Compound  Space group  Case  Theory  Remark  Calculated optical bandgap [eV]  measured
zinc phosphorus trisulfide (Zn₂P₂S₆)  C2/m  r2SCAN+rVV10 optimized structure  G0W0 and the Wannier-Mott model, for the lowest exciton, which may be dark or indirect  estimated for the indirect exciton, with the direct one at 3.79 eV, and with the binding by the Wannier–Mott model  3.35  band gap = 3.5 eV
SnBaS₂  P2₁/c  r2SCAN+rVV10 optimized structure  G0W0 and the Wannier-Mott model, for the lowest exciton, which may be dark or indirect  estimated for the indirect exciton, with the direct one at 2.80 eV, and with the binding by the Wannier–Mott model  2.65  band gap = 2.4 eV (monoclinic)
P-phase NaNbO3  Pbcm  on the r2SCAN structure  G0W0 and the Bethe-Salpeter equation, for the lowest exciton, which may be dark or indirect  -  3.68  band gap = 3.3 eV (perovskite)
CdNa₂Ge₂S₆  Cc  geometry optimized with r2SCAN  r2SCAN with independent particles and HSE06's gap, where absorption reaches 1 per μm  -  3.57  -
iseite (Mo₃Mn₂O₈)  -  structure from r2SCAN with a Hubbard U correction  r2SCAN+U with independent particles and HSE06's gap, where absorption reaches 1 per μm  -  2.69  -
Sn₃HgCs₂S₈  P2₁2₁2₁  r2SCAN+rVV10 optimized structure  G0W0 and the Bethe-Salpeter equation, for the lowest exciton, which may be dark or indirect  -  2.88  band gap = 2.72 eV (orthorhombic)
orthorhombic germanium monosulfide  Pnma  r2SCAN+rVV10 optimized structure  r2SCAN+rVV10 with independent particles and G0W0's gap, where absorption reaches 1 per μm  -  2.50  band gap = 1.69 eV (orthorhombic layered, 80 K, optical absorption)
antimonselite (antimony triselenide)  -  r2SCAN+rVV10 optimized structure  G0W0 and the Wannier-Mott model, for the lowest exciton, which may be dark or indirect  with the binding by the Wannier–Mott model  1.45  band gap = 1.2 eV (orthorhombic)